Computed values

Cd2Zn3S3Se2 [No. 160], uniaxially strained by +3% along [0001]; r²SCAN; atomic volume 23.4 Å3/atom
CsCl-type ZrRu, -2.4% (001) biaxial strain; PBE; atomic volume 17.0 Å3/atom; vs observed: unstrained ZrRu (Pm-3m): volume 17.16 Å³/atom (diffraction)